Co4Al2Si3Ge (space group Cm, no. 8), under an applied pressure of 10 GPa; DFT-r2SCAN; V/N: 11.7 A^3/atom
Fe3Pb2 intermetallic (space group R-3m, no. 166); DFT-PBEsol; V/N: 16.7 A^3/atom
ordered Mg0.5Hg0.5Te (space group Pmn2_1, no. 31); SevenNet-0 (machine-learned potential); V/N: 35.7 A^3/atom
C15H7Cl2N4O2 (space group P2_1/c, no. 14), under an applied pressure of 2 GPa; PET-MAD-S 1.6+D3(BJ) (machine-learned potential); V/N: 10.6 A^3/atom; vs experimental value: C15H7Cl2N4O2 (P21/c) at ambient pressure: volume 11.85 Å³/atom (293 K, diffraction)
magnesium zinc mercury telluride MgZn3Hg2Te6 (space group C2, no. 5); DFT-r2SCAN; V/N: 31.6 A^3/atom
1T-HfS2 (space group P-3m1), -2% uniaxial strain along [0001]; r2SCAN+D3(BJ); V/N: 21.8 A^3/atom
spinel nickel germanate; DFT-PBEsol; V/N: 9.8 A^3/atom
Ba2LaSbO6 (space group P4/mmm, no. 123); MACE-MPA-0 (machine-learned potential); V/N: 17.1 A^3/atom
Sn2As2Te5 (space group P-3m1, no. 164), biaxially strained by -1.5% in the (0001) plane; r2SCAN+rVV10; V/N: 29.4 A^3/atom
cubic Na3SbSe4 (space group I-43m), at 1.5 GPa; DFT (LDA); V/N: 23.2 A^3/atom; vs experimental value: Na3SbSe4 (I-43m) at ambient pressure: volume 26.38 Å³/atom (diffraction)
zirconium molybdate (space group P-3m1, no. 164), under an applied pressure of 3 GPa; r2SCAN+rVV10; V/N: 13.0 A^3/atom; vs experimental value: ZrMo2O8 (C2/c) at ambient pressure: volume 13.00 Å³/atom (diffraction)
vanadium monoxide (space group R-3m, no. 166), relaxed from C2/m; DFT-HSE06; V/N: 8.5 A^3/atom; vs experimental value: VO (Fm-3m): volume 8.57 Å³/atom (diffraction)